At the GGA-PBE level, the (110) surface of Mn2NiZn (P4/mmm) (6.1 Å film) shows a WF of 4.15 eV.

According to GGA-PBEsol, neutral V_Ga (site 2 of 3) in trigonal AlGa₃In₂P₆ (P3m1) (36-atom cell) (remark: doubtful: the moment doesn't fit the electron count, so bands are partly filled on this k-mesh) has a total spin moment per cell of 1.375 Bohr magnetons and a maximum spin magnetic moment on a single atom of 0.169 Bohr magnetons.

According to SevenNet-l3i5 (machine-learned potential), monoclinic Al₅Rh₂Ru₃ (C2/m) has a ΔEf of -0.89 eV/atom.

According to GGA-PBE, the (112̄0) facet of rhombohedral BiAu₂InSb₂ (R3m) (4.6 Å film) has a mean NN distance of 2.764 Å, a film thickness (nucleus to nucleus) of 3.550 Å and a shortest interatomic contact of 2.681 Å.

At the GGA-PBEsol level, hexagonal In₂AuAgO₄ (P6̄m2) shows a lowest Γ-point phonon frequency excluding acoustic modes (imaginary reported as negative) of 31.42 1/cm.

According to GGA-PBE, FeCoNi2 (Pmmm) has a near-Fermi-level density of states (DOS, window half-width ≈ 0.2 eV) of 0.888 states/eV per atom, a mean magnitude of the group velocity on the Fermi surface of 2.850 10⁵ m/s, a spin polarization near EF of -63.75 % and a maximum spin magnetic moment on a single atom of 2.542 Bohr magnetons.

At the r²SCAN+D3(BJ)-ATM level, triclinic ordered NbBr₁.₅Cl₂.₅ (P1) shows a calculated bandgap of 1.12 eV.

According to r²SCAN, the (010) facet of monoclinic GeC₅Si₂ (Cm) (6.0 Å film) has an ionisation energy of 5.29 eV.

At the LDA level, the (11-20) surface of CoPt (R-3m) (9.3 Å film) shows a total magnetic moment per atom of 1.10 Bohr magnetons per atom.

At the r²SCAN level, neutral V_N (site 3 of 8) in monoclinic ordered In₀.₃₇₅Al₀.₆₂₅N (Pm) (32-atom cell) shows a total spin moment per cell of 0.904 Bohr magnetons and a maximum spin magnetic moment on a single atom of 0.043 Bohr magnetons.

Experimentally, Tl (P63/mmc) has a work function of 3.84 eV (compiled value for the polycrystalline element). According to GGA-PBEsol, the (0001) facet of alpha-thallium metal (11.1 Å film) has a WF of 3.53 eV.

At the PBEsol+D3(BJ) level, monoclinic Ga₄Al₂As₃I₃ (Cm) (remark: doubtful: it includes the strain energy of another functional's geometry) shows a ΔEf of -0.20 eV/atom.